Computed values

Within r2SCAN, Os2Ge3 (space group P-4c2) is found to have a volume of 16 Å³ per atom. As measured, Os2Ge3 (P-4c2) has a volume of 15.02 Å³/atom (diffraction).
Within SevenNet-0 (machine-learned potential), Al3BP2As2 (space group Pmm2) is found to have a volume of 19 Å³ per atom.
Within WC, body-centered cubic Mo is found to have a volume of 15 Å³ per atom. Experimentally, it has a volume of 15.57 Å³/atom (diffraction).
K2AuF5 (space group Cmcm) was studied in LDA, where its volume equals 20 Å³ per atom.
ReSeS (space group P-3m1) was studied in rev-vdW-DF2, where its volume equals 19 Å³ per atom.
Within LDA, Ti4Si3Ge (space group P2/m) (under 15 GPa pressure) is found to have a volume of 13 Å³ per atom.
TiSi6C7 (space group R3m) (-0.75% strain applied along the [0001] axis) was studied in PBEsol, where its volume equals 11 Å³ per atom.
Within EAM (force field), FePtNi (space group P3m1) is found to have a volume of 12 Å³ per atom.